Simulation summary

YTiTaO6 (P-31c)
functional: DFT-r2SCAN
remark: has imaginary modes
ε∞: 4.63
n: 2.15
birefringence magnitude: 0.273
normal-incidence reflectivity from ε∞: 0.134
αel: 14.6 Å³ per formula unit
highest infrared-active longitudinal optical mode frequency: 742 1/cm

Zn2VO4 (P4122)
functional: DFT-HSE06
ε∞: 4.70
n: 2.17
birefringence magnitude: 0.041
normal-incidence reflectivity from ε∞: 0.136
αel: 9.74 Å³ per formula unit

CaCrO4 (Cmcm)
functional: DFT-HSE06
ε∞: 3.01
n: 1.74
birefringence magnitude: 0.065
normal-incidence reflectivity from ε∞: 0.072
αel: 8.73 Å³ per formula unit

CuAlP2Se6 (R3)
functional: r2SCAN and r2SCAN+rVV10
ε∞: 7.94
ionic permittivity: 2.46
n: 2.82
birefringence magnitude: 0.829
normal-incidence reflectivity from ε∞: 0.227
αel: 38.3 Å³ per formula unit

Er2OS2 (P21/c)
functional: DFT-r2SCAN
ε∞: 5.78
ionic permittivity: 10.6
n: 2.40
birefringence magnitude: 0.087
normal-incidence reflectivity from ε∞: 0.170
αel: 13.7 Å³ per formula unit

cristobalite-type BPO4
functional: DFT-r2SCAN
ε∞: 2.53
ionic permittivity: 2.24
n: 1.59
birefringence magnitude: 0.006
normal-incidence reflectivity from ε∞: 0.052
αel: 5.08 Å³ per formula unit
lab value: electronic permittivity 2.7 (tetragonal I-4, single crystal, in the basal plane, 300 K, FTIR reflectivity), refractive index 1.597 (high-cristobalite type, at 589 nm, mean index), size of the birefringence 0.0056 (at 589 nm)

SnV4S8 (F-43m)
functional: r2SCAN+U and PBEsol+U
ε∞: 11.2
ionic permittivity: 2.16
n: 3.35
birefringence magnitude: 0.082
normal-incidence reflectivity from ε∞: 0.292
αel: 47.3 Å³ per formula unit

Ba(NH3)(BH4)2 (Pnma)
functional: DFT-HSE06
ε∞: 2.59
n: 1.61
birefringence magnitude: 0.013
normal-incidence reflectivity from ε∞: 0.054
αel: 12.1 Å³ per formula unit

NiMnP2O7 (C2)
functional: r2SCAN+U and HSE06
ε∞: 3.01
ionic permittivity: 6.77
n: 1.74
birefringence magnitude: 0.022
normal-incidence reflectivity from ε∞: 0.072
αel: 11.5 Å³ per formula unit

BaCa(BO3)F (Cm)
functional: DFT-r2SCAN
ε∞: 2.81
ionic permittivity: 10.2
n: 1.68
birefringence magnitude: 0.049
normal-incidence reflectivity from ε∞: 0.064
αel: 9.20 Å³ per formula unit

monoclinic double perovskite Lu2NiMnO6
functional: r2SCAN+U and HSE06
ε∞: 5.30
ionic permittivity: 11.1
n: 2.30
birefringence magnitude: 0.060
normal-incidence reflectivity from ε∞: 0.156
αel: 14.8 Å³ per formula unit

Ba(OH)I·4H2O (P-1)
functional: DFT-HSE06
ε∞: 2.62
n: 1.62
birefringence magnitude: 0.023
normal-incidence reflectivity from ε∞: 0.056
αel: 16.0 Å³ per formula unit